Calculated properties

vdW-DF3-opt1 run on CGe₃Si (C2/m), neutral vacant Ge site (Va_{Ge}) (next to 1 C), 30-atom host supercell finished: density of states N(E) averaged over approximately E_F ± 0.4 eV = 0.217 states/eV per atom
r2SCAN+rVV10 run on Al₂Cu₂IrPdTi₂ (P4̄m2) finished: density of states N(E) averaged over approximately E_F ± 0.4 eV = 0.510 states/eV per atom
hybrid DFT (HSE06) run on INaO₆Pb₂ (P2₁/c), Cl incorporated on the O sublattice (Cl_{O}) (site 1 of 3), 1 of 24 replaced finished: computed widest DOS gap near the Fermi level E_F = 1.637 eV, computed E_gap (HOMO-LUMO) = 1.637 eV, total spin moment m_s of the cell = 1 Bohr magnetons, max. atomic spin moment m_s = 0.174 Bohr magnetons
DFT (PBEsol) run on Co₂Ge₂Ru₄Si (Amm2) finished: mean atomic volume = 12.8 Å³/atom
TASK run on Zr6N5 (C2/m), (110) surface, 13.9 Å film finished: WF = 2.79 eV
rVV10 run on C₃NH₅Br (P1̄), 2D sheet, 1L nanosheet finished: E_vac − E_CBM = 3.19 eV
DFT (PBEsol) run on rutile molybdenum(IV) oxide(101) surface (P4₂/mnm), 5.2 Å thick film finished: surface energy σ = 0.64 J/m²
PET-MAD-S 1.6 (machine-learned potential) run on CdPb₂Se₂Te (Immm), neutral Se-on-Cd antisite defect (Se_{Cd}), pure-element reservoirs, 30-atom supercell finished: energy of formation = 2.25 eV
hybrid DFT (HSE06) run on Sb₅Sc₄Ti(001) surface (I4/mmm), 14.4 Å thick film finished: density of states N(E) averaged over approximately E_F ± 0.2 eV = 0.236 states/eV per atom
r2SCAN+SOC run on YHf5N6 (C2/m), (010) surface, 4.8 Å film finished: WF = 3.64 eV
hybrid DFT (HSE06) run on FeSi2 (P4/mmm), (101) surface, 7.1 Å film finished: WF = 4.69 eV [experimental value: FeSi2 (Cmce): work function = 4.7 eV (film, ultraviolet photoelectron spectroscopy)]
DFT (r2SCAN) run on CuNi₂PtTi₈ (I4/mmm) finished: mean atomic volume = 15.0 Å³/atom